Simulation summary

DFT-r2SCAN gives a (21-30) slab of GaIrTh [#189] a surface energy per unit area of 1.53 J m-2.

r²SCAN+rVV10 predicts that a (311) slab of Bi5Sn2In5 [#12] (remark: perhaps lowered by a distortion) has a surface energy per unit area of 0.48 J m-2.

r²SCAN+rVV10 gives MoTeSe [#164] an atomic volume of 23.1 Å^3/atom.

r²SCAN+rVV10 gives a (001) slab of SnHg2Se4 [#82] (remark: on (001), next to Hg and Se) a dissociative adsorption barrier of gas-phase H2 with the functional used in this calculation of 0.89 eV, an energy barrier for H2 dissociation from the molecularly adsorbed state with the chosen functional of 0.96 eV, a transition-state energy for H2 dissociation with the trial's functional of 0.89 eV and an E_ads(dissociated H2, adjacent fragments, this run's functional) of 0.21 eV.

DFT-HSE06 predicts that ZnGdCsTe3 [#63] has a calculated smallest direct band-gap energy E_g,dir of 2.08 eV. Measurements on it find an optical gap of 2.13 eV (at an unstated temperature, by optical absorption, on a single crystal).

r²SCAN+rVV10 predicts that NiNb2Se4 [#164] has an exfoliation energy normalised by in-plane area of 26.0 meV Å⁻² and a non-dispersion part of the exfoliation energy of 5.61 meV Å⁻².

DFT-r2SCAN gives SrAg11 [I41/amd] a shear modulus G of 20 GPa and a Young's modulus (Y) of 57 GPa.

r²SCANh predicts that CaMg15Zn16S32 [I-4m2] has a ρ of 3.02 g/cm3 and an energy above the lowest-energy combination of other phases of 46 meV/atom.

DFT-r2SCAN gives La2Ga4O9 [Pbam] an atomic volume of 13.2 Å^3/atom.

r²SCAN+rVV10 predicts that Hg2NaO2I [#180] has an atomic volume of 21.2 Å^3/atom. Measurements on it find a volume of 21.50 Å³/atom (diffraction).

the study of doping limits (r²SCAN, against HSE06's band edges) gives dimagnesium silicide (Mg2Si) [#225] an n-type doping limit below the conduction band minimum of -0.672 eV and a p-type doping limit above the VBM of -0.31 eV.

DFT-HSE06 predicts that Pb2Rb2Te3 [#15] has a calculated smallest direct band-gap energy E_g,dir of 1.13 eV.

DFT-r2SCAN predicts that zircon-type scandium(III) phosphate has a position of the hole polaron level relative to the valence band edge of 1.37 eV and an E_ST (hole) of 0.398 eV.

the study of adsorption in HSE06+D4 (starting from r²SCAN's structures) gives a (11-20) slab of Zn2SrP2 [#164] an adsorption energy ΔE_O calculated with HSE06+D4 of 0.16 eV, an adsorption energy ΔE_S calculated with HSE06+D4 of -0.99 eV and an E_ads(O) − E_ads(S) (HSE06+D4) of 1.153 eV.

TASK gives ZnCu2SiTeS3 [#8] a calculated direct–fundamental bandgap difference (TASK) of 0.03 eV.

r²SCAN+rVV10 gives BiGa4As3 [#215] a shear modulus G of 39 GPa and a Young's modulus (Y) of 98 GPa.

HSE06, as a correction to r²SCAN+rVV10 predicts that a (001) slab of Mg2K3F7 [#139] has an IP (HSE06) of 7.98 eV and a hybrid-functional (HSE06) electron affinity at the most stable facet of -1.14 eV.

DFT-r2SCAN gives the (110) surface of Cu2MnSn [Fm-3m] a surface energy per unit area of 0.96 J m-2.

DFT-r2SCAN gives a (104) slab of AgPt4Fe3 [#123] (slab: large) an energy of nitrogen adsorption with the regularized-restored SCAN (r²SCAN) functional of 0.08 eV, an energy of oxygen adsorption with the regularized-restored SCAN (r²SCAN) functional of -0.29 eV and a r2SCAN-calculated ΔΔE_ads(N − O) of 0.37 eV.

r²SCAN+rVV10 gives a neutral oxygen vacancy defect in BaTl2O2 [#166] (O-rich) an E_form of 4.19 eV.

DFT-r2SCAN predicts that Pd4Mg2Tb4H [#38] (ISPIN = 1) has a ΔH_f of -0.75 eV per atom.

DFT-r2SCAN gives Mg2Pb [Pnma] a ρ of 5.76 g/cm3, an energy above the lowest-energy combination of other phases of 66 meV/atom, a cohesive energy of 2.19 eV per atom and a N(E_F) of 0.23 per eV per atom. Experiment gives Mg2Pb (antifluorite, Fm-3m) a density of 5.1 g/cm³.

r²SCAN, against HSE06's band edges predicts that phosphorus-site ruthenium in wurtzite-derived Mg2PN3 has a donor level below the CBM of 3.69 eV, an acceptor ionisation energy (E_A − E_V) of 2.78 eV and a deepest defect energy level (above the VBM or below the CBM, whichever is closer) of 2.28 eV.

DFT-r2SCAN gives MoZn8Ag16Si7O32 [#1] a shear modulus G of 15 GPa and a Young's modulus (Y) of 44 GPa.

the study of a defect in HSE06 (with r²SCAN's lattice and size correction) gives an interstitial chlorine atom in γ-tellurium(IV) oxide [#19] a donor level below the CBM (HSE06) of 2.96 eV, a defect acceptor charge transition level (CTL) relative to E_V from the HSE06 hybrid functional of 1.27 eV and a depth of the deepest CTL from the closest band edge (HSE06 hybrid functional) of 1.27 eV.

r²SCAN+rVV10 gives 3R-moly disulfide [#160] a ρ of 4.92 g/cm3, an energy above the lowest-energy combination of other phases of -257 meV/atom and a cohesive energy of 5.02 eV per atom. In the lab, it shows a density of 5.0098 g/cm³ (3R, single crystal). In the lab, MoS2 (P63/mmc) shows a cohesive energy of 5.13 eV per atom (heats of formation).

DFT-r2SCAN gives a (001) slab of FeYBa2O5 [#14] an adsorption energy of atomic hydrogen on a surface anion of -0.25 eV.

DFT-HSE06 gives IrZn3Cd8Te12 [#1] a calculated E_g of 1.16 eV.

DFT-r2SCAN predicts that Ca4MgAu [F-43m] has a ΔH_f of -0.37 eV per atom.

DD-r²SCANH with spin-orbit coupling gives Ba5Nb4O15 [P-3m1] a lowest direct band-to-band transition energy minus band gap in DD-r2SCANH of 0.02 eV.

DFT-r2SCAN gives HfZrO [P21/c] a shear modulus G of 105 GPa and a Young's modulus (Y) of 263 GPa.

r²SCAN+rVV10 predicts that MgGd3O [#221] has an atomic volume of 23.1 Å^3/atom.